First-principles data

At the PBEsol level, Cd8SSe3Te4 in C2/m, no. 12 shows an average of the 6 shortest interatomic distances from the Cd site of 2.898 angstrom. As measured, unstrained ZnCu2Ni (P4/mmm) has a volume of 12.01 Å³/atom (diffraction). At the PBE level, ZnCu2Ni in P4/mmm, no. 123 (uniaxial strain ∥ [110]: -0.8%) shows a volume per atom of 12 A^3/atom. At the PET-OMat-S (machine-learned potential) level, CsRbCa2Cl6 in P4/mmm shows a formation energy per atom of -2.4 eV per atom. According to rev-vdW-DF2, SnGeSe2 in Pmc21 (-1% uniaxial strain along [100]) has an a of 3.990 angstrom, a cell parameter along the b axis of 4.489 angstrom, a unit-cell edge length c of 11.29 angstrom, a calculated density of 5.735 g/cm^3, an average nearest-neighbor distance of 2.634 angstrom and a distance from tin to the closest atom in its first coordination shell of 2.793 angstrom. At the LDA level, aluminum nitride (AlN) in P63/mmc, no. 194 shows a lowest optical-branch frequency at the BZ center (negative for an imaginary mode) of -50.31 1/cm. At the PBE level, zinc silicon nitride (ZnSiN2) in R-3m, no. 166 ((0001)-plane biaxial strain: -3%) shows a lattice strain perpendicular to the (0001) planes of 1.135 %. According to MACE-MPA-0 (machine-learned potential), zincblende aluminum phosphide has an isotropic shear modulus μ (Hill approximation) of 44.38 GPa, a VRH Young's modulus of 115.3 GPa, a C11 of 131.0 GPa, a C12 of 78.37 GPa, a C44 of 62.96 GPa and a VRH Poisson's ratio of 0.300. At the revPBE level, ZnCdMg2Se4 in C2/m, no. 12 (remark: doubtful) shows an electron band mass of 0.23 m_e.